DFT results

| crystal | symmetry | system | theory | remark | result | lab value |
|---|---|---|---|---|---|---|
| intermetallic BaIn₂Al₂ | Imm2, no. 44 | (001) in-plane biaxial strain of +1.2% | PET-OMat-S (machine-learned potential) | - | strain-induced change in total energy 1.571 meV per atom; half-trace of the in-plane stress tensor (compression negative) 0.675 GPa | - |
| intermetallic TiTaRuNi | F-43m, no. 216 | at 2 GPa | PBE | - | cell volume per atom 15 Å^3/atom | - |
| lanthanum scandium hafnium oxide (LaScHf₂O₇) | C2, no. 5 | +1.6% uniaxial deformation along [010] | PBEsol | - | electron effective mass m* 0.51 m_0 | - |
| Mn₂TeSe | P3m1, no. 156 | ferromagnetic configuration | PBE | doubtful | D(E) averaged from about 0.4 eV below to about 0.4 eV above EF 0.425 states/eV per atom; spin polarization near EF -35.41 % | - |
| cubic vanadium monocarbide | - | - | RPBE | - | cell volume per atom 9 Å^3/atom | volume 9.14 Å³/atom (diffraction) |
| hcp copper | - | (11-20) in-plane biaxial strain of +3% | PBE | - | cell volume per atom 13 Å^3/atom | unstrained Cu (Fm-3m): volume 11.79 Å³/atom (293 K, diffraction) |
| Zn₂NBr | Pnma, no. 62 | (100) in-plane biaxial strain of +1.2% | MACE-MPA-0+D3(BJ) (machine-learned potential) | - | strain-induced change in total energy 1.401 meV per atom; half-trace of the in-plane stress tensor (compression negative) 1.018 GPa | - |
| HfZrTiGeO₈ | I-4, no. 82 | (001) in-plane biaxial strain of +1% | PBE | - | cell volume per atom 11 Å^3/atom | - |
| Cd4SSe2Te | Pm | - | r²SCAN | - | electron effective mass m* 0.11 m_0 | - |
| TaNb | Cmmm | - | PBE | - | cell volume per atom 18 Å^3/atom | - |
| NaSb | Fm-3m | - | MS2 | doubtful: it includes the strain energy of another functional's geometry | relative total energy (P21/c phase taken as zero) 646.0 meV per atom | - |
| MgAl2S4 | Pnma | +0.75% biaxial strain in the (010) plane | PBEsol | - | longest S–neighbour distance in the first coordination sphere 2.633 Å; lattice strain Δd/d0 of the (010) planes -0.516 % | - |
| In₂Ga₂SeTe₃ | Pmm2, no. 25 | strained +1.5% in shear between [001] and [100] | MACE-MPA-0 (machine-learned potential) | - | strain-induced change in total energy 0.508 meV per atom; shear stress 0.397 GPa | - |
| indium(III) nitride | F-43m, no. 216 | under biaxial strain of +3% in the (111) plane, other dimensions fixed | PET-MAD-S 1.6 (machine-learned potential) | without LO-TO splitting | maximum zone-center phonon frequency (no LO-TO splitting) 427 1/cm | InN (F-43m): highest zone-centre phonon 457 cm⁻¹ (film, Raman scattering) |
| indium gallium phosphide (InGa₄P₅) | I-4, no. 82 | - | MACE-MPA-0 (machine-learned potential) | - | formation enthalpy -0.4 eV atom⁻¹ | - |
| In2SbI | P63mc | - | PET-OMat-S+D3(BJ) (machine-learned potential) | - | incompressibility 17 GPa | - |
| sodium chromium selenide (NaCrSe₂) | R-3m, no. 166 | strained +3% in shear between [0001] and [1-100] | PBEsol | - | magnetic moment per atom 0.8 Bohr magnetons per atom | unstrained NaCrSe2 (R-3m): saturation moment per atom 0.75 μB (single crystal, in a saturating field, 2 K, SQUID magnetometry) |
| MgZnAsF | P3m1 | at 4 GPa | PBEsol | - | volume change -7.336 % | - |
| SiSn | Imm2, no. 44 | - | LAK | - | calculated energy gap 0.3 eV | - |
| ScGeSe₂I | I-4m2, no. 119 | - | PBEsol | - | C33 94.21 GPa; C44 9.53 GPa | - |
| Cs2NaBr3 | P-3m1 | - | PBEsol | - | electron effective mass m* 0.35 m_0 | - |
| lithium niobium oxide (Li₃NbO₈) | I-42m, no. 121 | - | MACE-MPA-0 (machine-learned potential) | - | Hill shear modulus 26.66 GPa; isotropic Young's modulus in the Voigt–Reuss–Hill (VRH) scheme 69.34 GPa; C11 124.8 GPa; C12 46.99 GPa; C13 33.84 GPa; C33 69.29 GPa | - |
| silicon dioxide | Fd-3m, no. 227 | +1.2% uniaxial deformation along [001] | PBEsol | - | cell volume per atom 17 Å^3/atom | unstrained SiO2 (Fd-3m): volume 15.04 Å³/atom (diffraction) |
| InAlPSb | Pmm2, no. 25 | -2% uniaxial deformation along [001] | PBEsol | - | longest P–neighbour distance in the first coordination sphere 2.577 Å; mean transverse strain ε_trans 0.691 % | - |